Q: What does DFT (r2SCAN) give for Ni2V (Cmcm)?
A: The maximum local magnetic moment is 0.60 μ_B, the volume magnetization μ0M is 0.00 T, the Fermi-level spin polarization magnitude is 0.0 % and the min(E_non-FM) − EFM is -10 meV per magnetic atom.

Task: estimate the r²SCAN+rVV10 result for CaCrN2 (R-3m) (remark: the magnetic order is undecided).
Answer: maximum local magnetic moment 2.04 μ_B, volume magnetization μ0M 0.54 T, Fermi-level spin polarization magnitude 100 % and min(E_non-FM) − EFM 2 meV per magnetic atom

Task: estimate the HSEsol result for RbKNaSb (P63mc).
Answer: net magnetic moment μ 0.00 μ_B/atom

Q: What does r²SCAN+rVV10 give for O5V2 (Pnma)?
A: The mean atomic volume is 12.4 Å³ per atom.
When O5V2 (Pmmn) is measured, the volume is 12.91 Å³/atom (diffraction).

Task: estimate the DFT (r2SCAN) result for BCRe3 (Cmcm).
Answer: net magnetic moment μ 0.00 μ_B/atom

Q: What does DFT (PBE) give for PtRb2Te2 (Immm)?
A: The mass per unit volume is 5.67 g/cm³, the decomposition energy (negative if stable) is -35 meV per atom and the cohesive energy is 3.19 eV per atom.

Q: What does DFT (r2SCAN) give for KCo4S4 (I4/m)?
A: The maximum local magnetic moment is 2.03 μ_B, the volume magnetization μ0M is 0.00 T, the Fermi-level spin polarization magnitude is 0.0 % and the min(E_non-FM) − EFM is -93 meV per magnetic atom.

Q: What does r²SCAN+rVV10 give for Bi2CaCs2Mg (Pccm)?
A: The mass per unit volume is 5.06 g/cm³ and the cohesive energy is 2.56 eV per atom.

Task: estimate the r²SCAN+rVV10 result for GaNaS2 (I-42d).
Answer: mass per unit volume 2.93 g/cm³, decomposition energy (negative if stable) -44 meV per atom and cohesive energy 3.70 eV per atom

Task: estimate the r²SCAN+rVV10 result for NTlZr2 MAX phase.
Answer: mass per unit volume 9.50 g/cm³, decomposition energy (negative if stable) -33 meV per atom, cohesive energy 5.95 eV per atom and DOS at the Fermi level 0.42 per eV per atom
As measured, NTlZr2 (P63/mmc) has a density of 9.6 g/cm³ (M2AX (211 MAX phase), theoretical density from lattice parameters).

Task: estimate the an optimally tuned hybrid (PBE-based, with a spin-orbit correction) result for double perovskite AgBr6Cs2In (Fm-3m).
Answer: excess of the minimum direct energy gap over Eg as predicted by the optimally tuned hybrid 0.00 eV

Task: estimate the hybrid DFT (HSE06) result for As2O3 (C2).
Answer: calculated energy band gap 4.68 eV
Measurements on As2O3 (phase not stated) find a band gap of 4.0 eV.